When Ga₃InSe₃S (P3m1, trigonal) (pressurized to 6 GPa) is calculated with LDA, the calculated Eg^dir is 0.628 eV.
When ScAuGa (P63mc) (+0.8% biaxial strain in the (0001) plane) is calculated with GGA-PBE, the lattice parameter along the a axis is 4.486 Å, the c-axis length is 6.453 Å, the crystallographic density Dx is 9.204 g/cm3, the average nearest-neighbor distance ⟨dNN⟩ is 2.728 Å, the shortest Ga–neighbor distance in the first coordination shell is 2.601 Å and the maximum distance from Ga to its first-shell neighbors is 2.601 Å.
When BaPbZr2O6 (Amm2) (-3% biaxial strain in the (100) plane) is calculated with HSE06@PBE, the calculated Eg^dir is 4.845 eV.
When Sc2Y2Al3N7 (Cm) is calculated with GGA-PBEsol, the average volume per atom is 11 Å³/atom.
We ran LDA on lead titanium oxide (P4mm, tetragonal) and found that its min. optical phonon freq. at Γ (imag. as negative) is 73.54 cm^-1.
We ran PBE+U on Ti₃ZrO₈ (P4̄m2, tetragonal) (-0.75% uniaxial strain parallel to [110]) and found that its calculated VBM–CBM gap is 2.6 eV.
We ran SevenNet-l3i5 (machine-learned potential) on Sn₂CuIn (Pmma, orthorhombic) and found that its average volume per atom is 25 Å³/atom.
When Al₂In₄P₃Sb₃ (P3m1, trigonal) (+0.75% uniaxial strain parallel to [0001]) is calculated with r²SCAN, the average volume per atom is 29 Å³/atom.
We ran r²SCAN on Sn₂PbNi₂O₈ (R3̄m, rhombohedral) and found that its magnetic moment is 0.0 μB per atom.
We ran GGA-PBE on Li₆F₅Br (P2/m, monoclinic) and found that its shortest Li–neighbor distance in the first coordination shell is 1.854 Å and its maximum distance from Li to its first-shell neighbors is 2.324 Å.
When PbZrO3 (Amm2) is calculated with GGA-PBEsol, the min. optical phonon freq. at Γ (imag. as negative) is -70.88 cm^-1.
When 3R-molybdenum(IV) sulfide (R3m, rhombohedral) (+1.5% equibiaxial strain in (0001)) is calculated with MACE-MPA-0+D3(BJ) (machine-learned potential), the E(ε) − E(0) is 8.978 meV/atom and the mean in-plane stress σ∥ (positive = tensile) is 5.275 GPa.
We ran GGA-PBE on SnPbCs₂Br₆ (P4/mmm, tetragonal) (+3.6% uniaxial strain parallel to [100]) and found that its average volume per atom is 43 Å³/atom.
When Ga₃InN₃Sb (P3m1, trigonal) (+1% equibiaxial strain in (0001)) is calculated with rev-vdW-DF2, the average volume per atom is 16 Å³/atom.
When a two-dimensional structure of indium(II) sulfide is calculated with HSE06+D3(BJ)-ATM, the calculated VBM–CBM gap is 2.9 eV.
We ran r²SCAN on hafnium titanate (Cm, monoclinic) and found that its average volume per atom is 13 Å³/atom.
We ran GGA-PBEsol on rhombohedral praseodymium orthoaluminate and found that its lattice parameter along the a axis is 5.316 Å, its c-axis length is 12.84 Å, its crystallographic density Dx is 6.846 g/cm3 and its average nearest-neighbor distance ⟨dNN⟩ is 1.992 Å. When it is measured, a = 5.334, c = 12.97 Å (rhombohedral, hexagonal cell).
We ran PET-MAD-S 1.6 (machine-learned potential) on Cd₃MgTe₄ (Amm2, orthorhombic) and found that its average volume per atom is 35 Å³/atom.
When Cd₄SSe₃ (Cm, monoclinic) (+3% strain along the [010] axis, no transverse cell relaxation) is calculated with GGA-PBEsol, the electron effective mass m* is 0.06 m0.
We ran GGA-PBEsol on CaTiSiO5 (C2/c) (+3% biaxial strain in the (100) plane) and found that its lattice parameter along the a axis is 6.551 Å, its lattice constant b is 8.963 Å, its c-axis length is 7.264 Å, its crystallographic density Dx is 3.365 g/cm3, its average nearest-neighbor distance ⟨dNN⟩ is 1.806 Å and its shortest O–neighbor distance in the first coordination shell is 1.656 Å. Experimentally, unstrained CaTiSiO5 (titanite, C2/c) has a density of 3.5 g/cm³.
We ran GGA-PBEsol on InMn₃Ti₃P (Amm2, orthorhombic) and found that its D(E) averaged from about 0.2 eV below to about 0.2 eV above EF is 0.718 states/eV per atom, its spin polarisation of the electronic states near the Fermi level is -17.15 % and its largest single-site spin moment (m_max) is 0.635 μ_B.
We ran GGA-PBE on tungsten mononitride (P6₃mc, hexagonal) and found that its D(E) averaged from about 0.2 eV below to about 0.2 eV above EF is 0.713 states/eV per atom, its ⟨vF⟩ is 3.464 10⁵ m/s and its E − E(I4/mmm) is 11.48 meV/atom.
When rock-salt AgF (Fm-3m) is calculated with GGA-PBEsol, the average volume per atom is 15 Å³/atom. In the lab, AgF (Fm-3m) shows a volume of 14.89 Å³/atom (diffraction).
We ran PET-OMat-S (machine-learned potential) on Sr2MoTiO6 (P4/mmm) and found that its compression modulus is 157 GPa.